tetragonal Ag6PAs in P4/mmm; PET-OMAD-S (machine-learned potential); lowest zone-center optical phonon frequency (negative if imaginary): 33.47 cm⁻¹
VNbP2 in P3m1, at 6 GPa; DFT (PBE) (remark: doubtful); mean carrier speed at the Fermi energy: 2.583 10⁵ m/s
rhombohedral MnHfNi2O6 in R3, keeping the Ni2HfTiO6 lattice; DFT (PBE); DOS within ~0.2 eV of EF: 1.056 states/eV per atom; maximum site-projected spin moment: 0.000 Bohr magnetons
hexagonal NbVC2 in P-6; DFT (PBEsol); DOS within ~0.4 eV of EF: 0.528 states/eV per atom
trigonal Al10WNb in P312, (0001) biaxial strain, ε∥ = +1.5%, ε⊥ = 0; DFT (PBE); E(ε) − E(0): 5.819 meV atom⁻¹; mean in-plane stress (negative in compression): 3.734 GPa
wurtzite HgTe in P6_3mc, optimized starting from the Cmc2_1 phase; r²SCAN+rVV10; heat of formation: -0.15 eV per atom [experiment: HgTe (F-43m): formation enthalpy = -7.6 kcal/mol (298 K)]
orthorhombic SbB5P6 in Amm2, keeping the AlB5P6 lattice; DFT (PBE); DOS within ~0.4 eV of EF: 0.287 states/eV per atom
tetragonal Ni2Pt in I4/mmm; WC; net magnetic moment μ: 0.54 μ_B/atom
cubic KTe2O6 in Fd-3m; DFT (PBE); DOS within ~0.4 eV of EF: 0.076 states/eV per atom
rhombohedral Ti2NiCoO6 in R3; rigid-ion Morse (force field); shear modulus (VRH average): 77.59 GPa; Young's modulus E in the Hill approximation: 201.4 GPa; elastic stiffness c11: 326.8 GPa; elastic stiffness c12: 129.3 GPa; elastic stiffness c13: 81.07 GPa; elastic stiffness c33: 272.2 GPa
orthorhombic CuFeY in Imma, -1% (001) biaxial strain; CHGNet 0.3.0 (machine-learned potential); E(ε) − E(0): 0.804 meV atom⁻¹; mean in-plane stress (negative in compression): -0.780 GPa
hexagonal Zn2Y in P6_3/mmc; AM05 (remark: doubtful: it includes the strain energy of another functional's geometry); heat of formation: -0.34 eV per atom [experiment: Zn2Y (Imma): formation enthalpy = -143.8 kJ/mol (powder, 298 K, zinc vapour pressure by dew point)]